DFT results

Within r2SCAN, Zr2Co2Ni (space group Immm) is found to have a crystal density of 8.000 g/cm^3, an average nearest-neighbor distance ⟨d_NN⟩ of 2.425 Å, an a-axis length of 3.959 Å, a b of 5.018 Å, a cell length c of 7.502 Å and a mean distance d_avg of the 4 nearest atoms from the Ni site of 2.408 Å.
Within MS2, LiYPtPb (space group F-43m) is found to have a directionally averaged hole effective mass (harmonic mean) of 0.211 m0.
KNdSe2 (space group R-3m) was studied in HISS, where its V/N equals 31.0 Å³ per atom.
Within r2SCAN, BeZn4SSe4 (space group R3m) is found to have a lowest ω_opt(Γ) (< 0 if imaginary) of 41.24 cm^-1, an average electronic part of the relative permittivity of 6.021, a direction-averaged n(0) of 2.454 and an optical anisotropy Δn (n_e − n_o) of 0.009.
Within PBEsol, BeTe (space group F-43m) (-0.5% uniaxial strain along [001]) is found to have a directionally averaged lattice thermal conductivity κ_L at room temperature of 86.11 W/(m K), a lattice thermal conductivity perpendicular to the c axis at room temperature of 86.62 W/(m K), a κ_L along the c axis at room temperature of 85.09 W/(m K) and an average lattice thermal conductivity of the isotopically pure crystal at room temperature of 176.8 W/(m K).
Sn4Te3S2Se3 (space group Cm) was studied in rVV10, where its N(E) within ~0.4 eV of E_F equals 0.408 states/eV per atom.
Within r2SCAN, Hf8CoRhZn2 (space group I4/mmm) is found to have a net magnetization of 0.08 μB per atom.
Within HSE06, Ca4SnP (space group P4/mmm) is found to have a N(E) within ~0.2 eV of E_F of 0.345 states/eV per atom.
CdZn2HgSe3Te (space group Cm) was studied in evGW@r2SCAN, where its calculated energy gap equals 1.02 eV.
Within LDA, Al4AsN3 (space group P3m1) is found to have a V/N of 12.9 Å³ per atom.
stannite copper zinc tin selenide was studied in PBEsol, where its V/N equals 22.7 Å³ per atom. In experiments on it, the volume is 22.93 Å³/atom (diffraction).
ZrGe2N4 (space group R3m) was studied in LDA, where its calculated smallest direct gap equals 1.194 eV.
Within SCAN+rVV10, RbKNaBi (space group F-43m) is found to have a directionally averaged hole effective mass (harmonic mean) of 0.195 m0.
Within HSEsol, Sc3Ru2Au (space group P4/mmm) is found to have a calculated energy gap of 0.00 eV.
TiTaW2Mo4 (space group R-3m) was studied in PET-MAD-S 1.6 (machine-learned potential), where its lowest ω_opt(Γ) (< 0 if imaginary) equals 112.0 cm^-1.
Within r2SCAN+D3(BJ), Pd4AuGaP (space group P4/mmm) (remark: doubtful) is found to have a N(E) within ~0.2 eV of E_F of 0.360 states/eV per atom.